{"formula": "PdSb2", "sg": "Pnnm", "observed": "PdSb2 (Pa-3): volume 22.45 Å³/atom (diffraction)", "xc": "optB88-vdW", "volume [Å³ per atom]": 24.6}
{"formula": "monoclinic ThBaRb₂S₄", "sg": "P2/m", "xc": "r2SCAN", "volume [Å³ per atom]": 32.3}
{"formula": "LiNbO3-type TaLiO₃", "case": "uniaxial strain ε = -3% along [0001]", "observed": "unstrained TaLiO3 (R3c): volume 10.57 Å³/atom (293 K, diffraction)", "xc": "r2SCAN", "volume [Å³ per atom]": 10.4}
{"formula": "cubic Ni₃Hf", "sg": "Pm3̄m", "xc": "optB88-vdW", "volume [Å³ per atom]": 12.9}